Simulation summary

PBEsol gives Pb2Sb2O7 (Imma) an atomic volume of 14 Å³ per atom. In the lab, Pb2Sb2O7 (Fd-3m) shows a volume of 12.78 Å³/atom (diffraction). PET-OMat-S (machine-learned potential) gives cubic Co$_{3}$S$_{4}$V (P$\bar{4}$3m) an atomic volume of 18 Å³ per atom. LDA predicts that monoclinic Se$_{2}$Sn$_{3}$Te (C2/c) has an atomic volume of 28 Å³ per atom. r²SCAN0 gives GePb2Te3 (P-3m1) an atomic volume of 32 Å³ per atom. PBEsol predicts that orthorhombic BeCdS$_{4}$Zn$_{2}$ (Amm2) has an atomic volume of 19 Å³ per atom. HISS predicts that trigonal CoNi$_{4}$Pd (P3m1) (-1.2% uniaxial strain along [11-20]) (remark: doubtful: the cell isn't fully relaxed) has an atomic volume of 13 Å³ per atom. OFR2 gives rhombohedral AlAsGaSb (R3m) an atomic volume of 26 Å³ per atom. r²SCAN+SOC gives cubic F$_{3}$MgTl (Pm$\bar{3}$m) (at 2 GPa) an atomic volume of 13 Å³ per atom. LDA gives orthorhombic C$_{2}$TaW$_{2}$ (Immm) an atomic volume of 12 Å³ per atom. PBEsol predicts that tetragonal Al$_{2}$VZr (P4/mmm) has an atomic volume of 16 Å³ per atom. r²SCAN predicts that tetragonal HgNbRh$_{2}$ (I4/mmm) (-1% biaxial strain in the (001) plane) has an atomic volume of 16 Å³ per atom. LDA predicts that hexagonal GeLa$_{2}$Ni$_{3}$ (P$\bar{6}$m2) has an atomic volume of 19 Å³ per atom.